First-principles data

GGA-PBEsol predicts that a sheet of W4S3O5 has a unit-cell parameter a of 5.857 Å, a cell parameter along the b axis of 10.06 Å, a ⟨dNN⟩ of 2.113 Å and a thickness excluding van der Waals radii of 3.381 Å. r2SCAN+rVV10 gives AlGaAsP [Pmm2] a calculated energy gap of 1.7 eV. GGA-PBE predicts that Sr2CdOsO6 [Fm-3m, #225] has a N(E) within ~0.2 eV of EF of 0.396 states/eV per atom, a spin polarization near the Fermi level of 98.66 % and a maximum site-projected spin moment of 1.273 μB. GFN1-xTB (tight binding) predicts that beta-Si3N4 (biaxially strained by -1% in the (0001) plane) has a calculated Eg (direct) of 5.463 eV. In the lab, unstrained Si3N4 (cubic spinel, Fd-3m) shows a band gap of 4.8 eV (powder, soft X-ray absorption and emission spectroscopy). r²SCAN predicts that Pb2SnTiO6 [I4/m, #87] has a volume per atom of 13 Å³/atom. GGA-PBEsol predicts that Sr3HfTiO7 [I4mm] has a calculated energy gap of 1.9 eV. PBE+D3(BJ) gives SbVSe4 [P-6m2] (-1% biaxial strain in the (0001) plane) a unit-cell parameter a of 3.430 Å, a lattice parameter c of 12.93 Å, a calculated density of 6.160 g/cm³, a ⟨dNN⟩ of 2.645 Å, a shortest Se–X distance (X in the first shell) of 2.520 Å and a maximum distance from Se to its first-shell neighbors of 2.770 Å. TPSS gives MnPdPtCo [P4mm, #99] a volume per atom of 14 Å³/atom. GGA-PBEsol gives W3Mn [R-3m, #166] a calculated density of 17.17 g/cm³, a ⟨dNN⟩ of 2.666 Å, a unit-cell parameter a of 8.697 Å, a lattice parameter c of 2.686 Å and an average of the 8 shortest interatomic distances from the Mn site of 2.671 Å. PBEsol+SOC predicts that rock-salt ZrN has a N(E) within ~0.2 eV of EF of 0.334 states/eV per atom and a mean carrier speed at the Fermi energy of 10.12 10⁵ m/s. GGA-PBE predicts that MgCu3O4 [P3m1, #156] (remark: doubtful: it includes the strain energy of another functional's geometry) has an E_f of -0.9 eV per atom. PET-OMAD-S (machine-learned potential) predicts that defect chalcopyrite CdGa2Se4 [I-4, #82] has a volume per atom of 25 Å³/atom. In the lab, it shows a volume of 25.28 Å³/atom (diffraction). GGA-PBEsol gives Ta2WVP4 [P3m1, #156] a N(E) within ~0.2 eV of EF of 0.319 states/eV per atom. GGA-PBEsol gives Cd3Mn2Te5 [R-3m] (+2.25% uniaxial strain along [11-20]) (remark: not the ground state) a lattice parameter c of 50.65 Å, a calculated density of 7.071 g/cm³, a ⟨dNN⟩ of 2.876 Å, a shortest Cd–X distance (X in the first shell) of 2.921 Å, a maximum distance from Cd to its first-shell neighbors of 3.113 Å and a mean transverse strain ε_trans of -0.632 %. HSE06@PBE gives alpha-quartz SiO2 [P3221] (-1% biaxial strain in the (0001) plane) a calculated Eg (direct) of 8.139 eV. When unstrained SiO2 (P42/mnm) is measured, the optical gap is 8.75 eV (single crystal, 290 K, optical absorption threshold). r²SCAN predicts that Fe3NiO [Pm-3m] has a calculated energy gap of 0.0 eV. GGA-PBEsol gives a nanosheet of WTe2 (+1% in-plane biaxial strain) an electron affinity (EA) of 3.7 eV. PW91 predicts that Au4NF [P-43m, #215] has a lowest Γ-point phonon frequency excluding acoustic modes (imaginary reported as negative) of 20.23 cm-1. TPSS gives Ti2Si3C5 [R3m, #160] a calculated energy gap of 1.0 eV. GGA-PBEsol predicts that NbRh6Ge6 [P6/mmm, #191] has a calculated energy gap of 0.0 eV. r2SCAN+rVV10 predicts that SnSiPAs [R3m] (remark: doubtful) has a N(E) within ~0.2 eV of EF of 0.286 states/eV per atom. GGA-PBEsol predicts that Hf3ZrS8 [P-42m, #111] has a calculated Eg (direct) of 0.781 eV. r²SCAN gives antifluorite Li2Te a calculated energy gap of 2.9 eV. GGA-PBE gives CaSnHfTiO6 [F-43m, #216] (remark: doubtful: it includes the strain energy of another functional's geometry) an E_f of -2.8 eV per atom.